SCAN run on BiAuPt₆ (Fm3̄m) finished: formation energy = 0.08 eV atom⁻¹
r2SCAN run on Zn₂RuZr₃ (P4/mmm) finished: formation energy = -0.44 eV atom⁻¹
r2SCAN run on NiPtMo₂ (Pmm2) finished: formation energy = -0.15 eV atom⁻¹
PBEsol run on Rb2CuAgZn2Se4 (C2/m) finished: formation energy = -0.66 eV atom⁻¹
PBEsol run on Pt2Al3 (P-3m1) finished: formation energy = -1.00 eV atom⁻¹; vs experiment: formation enthalpy = -475 kJ/mol (quoted from the de Boer and Pretorius compilations)
r2SCAN run on La2FeMo3C4 (C222) finished: formation energy = 0.04 eV atom⁻¹
r2SCAN+rVV10 run on SiPtO₄ (I4₁md) finished: formation energy = -1.75 eV atom⁻¹
SevenNet-0 (machine-learned potential) run on Ge₄S₇O (P1) finished: formation energy = -0.43 eV atom⁻¹
LDA run on AlZnMg (Cmcm) (remark: doubtful: it includes the strain energy of another functional's geometry) finished: formation energy = -0.02 eV atom⁻¹
PET-OMAD-S+D3(BJ) (machine-learned potential) run on Sr₂SI₂ (P3̄m1) finished: formation energy = -2.16 eV atom⁻¹
r2SCAN run on Al₃Ta₂ (Fdd2) finished: formation energy = -0.26 eV atom⁻¹; vs experiment: Al3Ta2 (phase not stated): formation enthalpy = -94.6 kJ/mol, or -0.196 eV/atom (298 K, Knudsen effusion mass spectrometry)
PBEsol run on Pb₃S₂Se (P3̄m1) finished: formation energy = -0.55 eV atom⁻¹
r2SCAN run on AsSAt (P2₁/m) finished: formation energy = -0.26 eV atom⁻¹
PBEsol+D3(BJ) run on LiLa2CuO2S2 (P-4m2) finished: formation energy = -2.46 eV atom⁻¹
PBEsol run on Zn₄CaO₅ (C2/m) finished: formation energy = -1.68 eV atom⁻¹
PET-OMat-S+D3(BJ) (machine-learned potential) run on AlLuBr₂Cl₄ (P1) finished: formation energy = -2.05 eV atom⁻¹
r2SCAN run on alpha-calcium difluoride finished: formation energy = -4.26 eV atom⁻¹; vs experiment: formation enthalpy = -1215 kJ/mol (298.15 K)
r2SCAN+D3(BJ)-ATM run on AlRuNb₄N₂ (P6̄m2) finished: formation energy = -0.73 eV atom⁻¹
PBEsol run on yttrium(III) oxide (Y₂O₃) (R3̄c) finished: formation energy = -3.61 eV atom⁻¹; vs experiment: Y2O3 (C): formation enthalpy = -1905.3 kJ/mol (298 K)
PBEsol run on B₂CTe (I4̄2d) finished: formation energy = 0.44 eV atom⁻¹
r2SCAN run on GaK₂Cs₂I₅ (C2) finished: formation energy = -1.55 eV atom⁻¹
RPA@r2SCAN run on InAl3N3P (P3m1) finished: formation energy = -0.77 eV atom⁻¹
r2SCAN run on Sc₂Y (R3̄m) finished: formation energy = 0.05 eV atom⁻¹
PET-OMAD-S (machine-learned potential) run on VCu₂NaSe₄ (P4̄2m) finished: formation energy = -0.58 eV atom⁻¹
HSE06 run on L12 Ni3Fe (Pm-3m) finished: formation energy = -0.25 eV atom⁻¹
LDA run on Ga₂Mg₂Se₅ (P3̄m1) finished: formation energy = -0.90 eV atom⁻¹
r2SCAN run on GaMnSi (I4/mmm) finished: formation energy = -0.12 eV atom⁻¹
RPA@r2SCAN run on PdIr (P6̄m2) finished: formation energy = 0.15 eV atom⁻¹
r2SCAN+SOC run on LaZn4Si3 (P4/mmm) finished: formation energy = -0.27 eV atom⁻¹
PBEsol run on Nb₂Ta₂AsSb₃ (Pmm2) finished: formation energy = -0.22 eV atom⁻¹
r2SCAN+rVV10 run on HfMgN₂ (P3m1) finished: formation energy = -1.62 eV atom⁻¹
vdW-DF run on Mg₂LaSi₂ (I4/mmm) finished: formation energy = -0.45 eV atom⁻¹